{"compound": "Au3In", "space_group": "Pmmn", "method": "SevenNet-0 (machine-learned potential)", "heat of formation [eV per atom]": -0.13}
{"compound": "CdPbSnS3", "space_group": "Pm", "method": "GGA-PBEsol", "remark": "doubtful: the gap is so narrow that the bands may be crossed or inverted", "calculated band gap [eV]": 0.12}
{"compound": "InAl2Sb3", "space_group": "Imm2", "system": "(100) surface, 8.9 Å film", "method": "GGA-PBEsol", "surface formation energy [J/m^2]": 0.55}
{"compound": "tetragonal BaSrLa2Cu2B2O10", "space_group": "P4, tetragonal", "method": "SevenNet-l3i5 (machine-learned potential)", "heat of formation [eV per atom]": -2.48}
{"compound": "La2Au2SnAs", "space_group": "P-6m2", "system": "(11-20) surface, 9.4 Å film", "method": "PET-MAD-S 1.6 (machine-learned potential)", "surface formation energy [J/m^2]": 0.94}
{"compound": "Rb2BiSbAl2O7", "space_group": "P3m1", "method": "LDA", "electron effective mass [m_e]": 0.75}
{"compound": "alpha-BeCl2", "experiment": "volume 22.58 Å³/atom (diffraction)", "method": "rev-vdW-DF2", "volume per atom [A^3/atom]": 21.6}
{"compound": "orthorhombic RhCu3", "space_group": "Cmmm, orthorhombic", "method": "revTPSS", "density of states within about 0.4 eV of the Fermi energy [states/eV per atom]": 0.664}
{"compound": "orthorhombic Sb2SSeI2", "space_group": "Pmn21, orthorhombic", "system": "Si_Sb defect (3-fold site), 1 in 8", "method": "PBE+D3(BJ)", "total magnetic moment per cell [μ_B]": 1, "largest atomic spin magnetic moment [μ_B]": 0.222}
{"compound": "MnFeGe2", "space_group": "P21", "method": "SevenNet-l3i5 (machine-learned potential)", "heat of formation [eV per atom]": -0.16}
{"compound": "CoNiZr2O6", "space_group": "R3", "method": "LDA", "magnetic moment per atom [μ_B/atom]": 0.50}
{"compound": "Ga2AlP3", "space_group": "P63mc", "system": "Se substituting for P (next to 3 Al and 1 Ga), 1 in 18", "method": "GGA-PBEsol", "substitution energy E_sub [eV]": 0.59}
{"compound": "half-Heusler MnPtSb", "experiment": "ordered moment 4.02 μB (for Mn, XMCD sum rules)", "method": "GGA-PBEsol", "density of states within about 0.4 eV of the Fermi energy [states/eV per atom]": 0.296, "spin polarization near E_F [%]": 72.16, "largest atomic spin magnetic moment [μ_B]": 3.786}
{"compound": "cubic MgO2", "space_group": "Pa-3, cubic", "system": "neutral V_Mg defect, 24-atom cell, Mg-rich", "method": "LDA", "formation enthalpy [eV]": 8.56}
{"compound": "cubic Li2O(111) surface", "space_group": "Fm-3m, cubic", "system": "15.9 Å film", "method": "LDA", "electron affinity [eV]": 1.01}
{"compound": "monoclinic NiP2", "space_group": "C2/c", "system": "(001) surface, 9.7 Å film", "method": "GGA-PBEsol", "surface formation energy [J/m^2]": 1.81}